First-principles data

| compound | space group | system | method | remark | result | experiment |
|---|---|---|---|---|---|---|
| rutile manganous fluoride | P4₂/mnm, tetragonal | Se_F, 1 in 16 | PBEsol | - | lattice constant a 4.910 Å; lattice constant c 3.302 Å; mean distance from the doped site to its 3 nearest neighbours 2.367 Å | - |
| Si5C3 | - | sheet | PET-OMAD-S (machine-learned potential) | doubtful: the cell and its end members may not have kept one structure | energy of mixing from C and Si as such sheets 232.4 meV/atom | - |
| ZrTi2 | P-6m2 | Ta substituting for Zr, 1 in 12 | PBEsol | - | density of states within about 0.4 eV of the Fermi level 1.199 states/eV per atom | - |
| TiP₂S₆ | Fdd2, orthorhombic | v_S⁰ (site 2 of 3), 36-atom cell | r²SCAN | - | largest shift of a host atom 0.344 Å | - |
| SnC | P63mc | Ga substituting for Sn (site 1 of 3), 16.7% Ga | PBE | - | lattice constant a 3.555 Å; lattice constant c 17.44 Å; mean distance from the doped site to its 4 nearest neighbours 2.121 Å; change in volume per atom -3.270 % | - |
| cuprite (red copper oxide) | - | (111) face, 7.4 Å film | SevenNet-l3i5+D3(BJ) (machine-learned potential) | - | surface energy 1.19 J/m2 | - |
| ordered Ta₀.₂₅Nb₀.₇₅S₂ | - | 2D form | LDA | doubtful: it includes the strain energy of another functional's geometry | energy of mixing from TaS2 and NbS2 as such sheets -1.247 meV/atom | - |
| Zr₂Hf₂C₃N | R3̄m, rhombohedral | (112̄0) face, 6.5 Å film | LDA | doubtful: it includes the strain energy of another functional's geometry | surface energy 3.73 J/m2 | - |
| ZrSnS₄ (zirconium tin sulfide) | P2/m, monoclinic | 2D form, 1 layer | HSE06 | - | electron affinity 6.03 eV | - |
| copper | - | (111) face, 10.3 Å film | LDA (VWN) | - | calculated band gap 0.00 eV | bulk Cu (Fm-3m): band gap 0 eV (a metal, no gap) |
| ordered GaSe₀.₅S₀.₅ | P6₃mc, hexagonal | P_S, under -1.5% of biaxial strain in the (0001) plane, 1 in 8 | SCAN | doubtful: the moment doesn't fit the electron count, so bands are partly filled on this k-mesh | net spin moment of the cell 0.562 μB; largest spin moment on one atom 0.068 μB | - |
| ordered YGaAl₀.₅In₀.₅N₃ | P1, triclinic | - | MACE-MPA-0+D3(BJ) (machine-learned potential) | - | bulk modulus 146 GPa | - |
| iron diantimonide | Pnnm, orthorhombic | (010) face, 9.8 Å film | PBE | - | surface energy 0.89 J/m2 | - |
| Hf-Ru-Ni compound Hf₂RuNi | P4/mmm, tetragonal | - | PET-OMat-S (machine-learned potential) | without LO-TO splitting | top optical phonon 179 cm-1 | - |
| AlBN₂ | R3m, rhombohedral | (112̄0) face, 5.7 Å film | PET-OMAD-S (machine-learned potential) | - | surface energy 0.92 J/m2 | - |
| ordered InP₀.₅As₀.₅ | P3m1, trigonal | Si_As (site 3 of 3), 8.33% Si | r²SCAN | - | lattice constant a 4.238 Å; lattice constant c 20.87 Å; mean distance from the doped site to its 4 nearest neighbours 2.574 Å; change in volume per atom -0.138 % | - |
| TiTa2 | P-3m1 | (0001) surface, 8.5 Å film | vdW-DF2 | - | work function 3.39 eV | - |
| MnNiP (manganese nickel phosphide) | Pnma, orthorhombic | (010) face, 5.2 Å film | MACE-MPA-0 (machine-learned potential) | - | surface energy 1.77 J/m2 | - |
| ordered In₀.₂₅Ga₀.₅Al₀.₂₅P | C2, monoclinic | - | HSEsol | - | calculated band gap 1.80 eV | - |
| beta-indium(II) selenide | - | - | HSE06@PBE | - | calculated band gap 0.98 eV | band gap 1.34 eV (as the energy of the lowest free exciton, at 17 K, by optical absorption, on a single crystal) |
| 1T-tantalum disulphide | - | Bi_Ta, 25% Bi | rev-vdW-DF2 | - | density of states within about 0.4 eV of the Fermi level 0.351 states/eV per atom | - |
| Li₂SbNbO₆ | R3̄, rhombohedral | - | PBE | - | energy of formation -2.13 eV/atom | - |
| Hf2Zr4CN5 | C2/m | - | SCAN | doubtful: it includes the strain energy of another functional's geometry | energy of mixing from Hf6CN5 and Zr6CN5 in the C2/m structure -4.829 meV/atom | - |
| ordered Ga₁.₅Al₀.₅NP | Cm, monoclinic | v_Ga⁰ (next to 2 N), 32-atom cell, from the pure elements | r2SCAN+D3(BJ)-ATM | doubtful: it includes the strain energy of another functional's geometry | defect formation energy 3.77 eV | - |